r2SCAN predicts that TiMoN (P3m1) has a density of states within about 0.2 eV of the Fermi energy of 0.376 states/eV per atom and a mean Fermi velocity ⟨vF⟩ of 5.217 10⁵ m/s.
LDA predicts that TiNiSi₂ (P4/mmm) (+1.6% uniaxial strain along [001]) has a density of states within about 0.2 eV of the Fermi energy of 0.482 states/eV per atom, a mean Fermi velocity ⟨vF⟩ of 4.252 10⁵ m/s, a strain energy Es of 2.076 meV atom⁻¹ and a uniaxial stress σ (positive in tension) of 3.359 GPa.
PBEsol gives Ta₂WCN₂ (Pm) a density of states within about 0.2 eV of the Fermi energy of 0.147 states/eV per atom.
LDA predicts that CoCu (P-6m2) has a density of states within about 0.2 eV of the Fermi energy of 1.189 states/eV per atom, a mean Fermi velocity ⟨vF⟩ of 2.809 10⁵ m/s, a spin polarisation in the vicinity of the Fermi level of -66.21 % and a highest spin moment of any atom of 1.449 Bohr magnetons.
PW91 predicts that cubic perovskite BaMoO₃ (Pm3̄m) has a density of states within about 0.2 eV of the Fermi energy of 0.396 states/eV per atom.
PBEsol gives Nb₅Al₂C₃ (R3̄m) (+1.5% biaxial strain in the (0001) plane) a density of states within about 0.2 eV of the Fermi energy of 0.338 states/eV per atom and an average in-plane normal stress (+ tensile, − compressive) of 5.370 GPa.
r2SCAN gives ZrTaGe₂ (Pmm2) a density of states within about 0.2 eV of the Fermi energy of 0.407 states/eV per atom.
WC predicts that BiO₂ (P4₂/mnm) has a density of states within about 0.2 eV of the Fermi energy of 0.382 states/eV per atom.
PBE predicts that CsCl-type CoSi (Pm-3m) has a density of states within about 0.2 eV of the Fermi energy of 0.849 states/eV per atom, a spin polarisation in the vicinity of the Fermi level of -57.25 % and a highest spin moment of any atom of 0.549 Bohr magnetons.
PBE+D3(BJ) gives SiTiN₂F₂ (Cmmm) a density of states within about 0.2 eV of the Fermi energy of 0.411 states/eV per atom.
r2SCAN predicts that B2 VRu (Pm-3m) has a density of states within about 0.2 eV of the Fermi energy of 1.492 states/eV per atom, a mean Fermi velocity ⟨vF⟩ of 3.225 10⁵ m/s, a Hill-averaged shear modulus GH of 87.88 GPa, a Young's modulus E in the Hill approximation of 238.1 GPa, a stiffness matrix element C11 of 365.4 GPa and a stiffness matrix element C12 of 227.6 GPa.
r2SCAN predicts that Li₂CdSnGa₂ (R3m) has a density of states within about 0.2 eV of the Fermi energy of 0.345 states/eV per atom.
r2SCAN predicts that Sr₂AsH (P4/mmm) (-3% biaxial strain in the (001) plane) (remark: doubtful) has a density of states within about 0.2 eV of the Fermi energy of 0.016 states/eV per atom.
LDA gives 1T-PdSe₂ (P3̄m1) a density of states within about 0.2 eV of the Fermi energy of 0.406 states/eV per atom and a mean Fermi velocity ⟨vF⟩ of 5.898 10⁵ m/s.
optB86b-vdW gives AuCu3-type ScIn₃ (Pm3̄m) a density of states within about 0.2 eV of the Fermi energy of 0.520 states/eV per atom, a Hill-averaged shear modulus GH of 24.22 GPa, a Young's modulus E in the Hill approximation of 64.18 GPa, a stiffness matrix element C11 of 95.08 GPa, a stiffness matrix element C12 of 44.11 GPa and a stiffness matrix element C44 of 23.41 GPa.
WC predicts that Nb2C (P-3m1) (-1% biaxial strain in the (0001) plane) has a density of states within about 0.2 eV of the Fermi energy of 0.452 states/eV per atom.
r2SCAN predicts that HgGa₂As₂ (Cmmm) (remark: doubtful: the k-mesh, or the interpolation on it, may be too coarse) has a density of states within about 0.2 eV of the Fermi energy of 0.392 states/eV per atom.
WC gives rock-salt SnSb (Fm-3m) (-2% uniaxial strain along [111]) (remark: doubtful: the k-mesh, or the interpolation on it, may be too coarse) a density of states within about 0.2 eV of the Fermi energy of 0.499 states/eV per atom and a mean Fermi velocity ⟨vF⟩ of 12.71 10⁵ m/s.
LAK gives Ta₄BC (I422) (+2.25% shear strain between [001] and [100]) a density of states within about 0.2 eV of the Fermi energy of 0.413 states/eV per atom.
LAK predicts that Co₄HfZrSi₄ (Cmmm) (at 10 GPa) has a density of states within about 0.2 eV of the Fermi energy of 0.382 states/eV per atom.
optB88-vdW predicts that B32 LiIn has a density of states within about 0.2 eV of the Fermi energy of 0.242 states/eV per atom and a mean Fermi velocity ⟨vF⟩ of 6.359 10⁵ m/s.
r2SCAN gives L12-ordered Fe₃Pt a density of states within about 0.2 eV of the Fermi energy of 0.959 states/eV per atom, a mean Fermi velocity ⟨vF⟩ of 3.221 10⁵ m/s, a spin polarisation in the vicinity of the Fermi level of -73.82 % and a highest spin moment of any atom of 2.985 Bohr magnetons. In the lab, it shows an ordered moment of 2.7 μB (ordered fcc, for Fe).
PBE gives Ni₂Al₅ (R3̄m) (+0.8% biaxial strain in the (0001) plane) a density of states within about 0.2 eV of the Fermi energy of 0.380 states/eV per atom.
r2SCAN gives cubic SrMoO3 (Pm-3m) a density of states within about 0.2 eV of the Fermi energy of 0.346 states/eV per atom.
r2SCAN predicts that a 2D sheet of ZrSeTe (-1% uniaxial strain in its plane, at right angles to a shortest lattice vector) has a density of states within about 0.2 eV of the Fermi energy of 0.220 states/eV per atom.
PBEsol predicts that famatinite Cu₃SbS₄ (+3% biaxial strain in the (100) plane, other dimensions held) has a density of states within about 0.2 eV of the Fermi energy of 0.320 states/eV per atom, a strain energy Es of 16.60 meV atom⁻¹ and an average in-plane normal stress (+ tensile, − compressive) of 4.515 GPa.
PBE predicts that Zn₂PI (Cm) has a density of states within about 0.2 eV of the Fermi energy of 0.092 states/eV per atom.
r2SCAN+rVV10 predicts that MoGeSi (Cmcm) (+1% biaxial strain in the (010) plane) (remark: doubtful) has a density of states within about 0.2 eV of the Fermi energy of 0.091 states/eV per atom.
PBEsol predicts that delta-WC (on the lattice of WN) has a density of states within about 0.2 eV of the Fermi energy of 0.131 states/eV per atom, a Hill-averaged shear modulus GH of 317.6 GPa, a Young's modulus E in the Hill approximation of 770.5 GPa, a stiffness matrix element C11 of 829.6 GPa, a stiffness matrix element C12 of 285.8 GPa and a stiffness matrix element C13 of 205.0 GPa. In experiments on unstrained WC (P-6m2), the shear modulus is 262 GPa (298 K), the C11 is 720 GPa (single crystal), the C12 is 254 GPa (single crystal, ultrasonic pulse-echo) and the C13 is 267 GPa (single crystal). In experiments on unstrained WC (hexagonal, P-6m2), the Young's modulus is 720 GPa.
PBE gives CoPt₄Ni₃ (P4mm) a density of states within about 0.2 eV of the Fermi energy of 1.367 states/eV per atom, a spin polarisation in the vicinity of the Fermi level of -56.93 % and a highest spin moment of any atom of 1.924 Bohr magnetons.
WC gives Ag (Im3̄m) (remark: doubtful) a density of states within about 0.2 eV of the Fermi energy of 0.291 states/eV per atom.
LDA predicts that ilmenite TiFeO₃ (R3̄) (-2.4% biaxial strain in the (0001) plane) has a density of states within about 0.2 eV of the Fermi energy of 0.364 states/eV per atom, a spin polarisation in the vicinity of the Fermi level of -100 %, a highest spin moment of any atom of 3.612 Bohr magnetons, a strain energy Es of 14.15 meV atom⁻¹ and an average in-plane normal stress (+ tensile, − compressive) of -9.758 GPa. In the lab, unstrained TiFeO3 (R-3) shows an ordered moment of 4 μB (for Fe, approximate, neutron diffraction).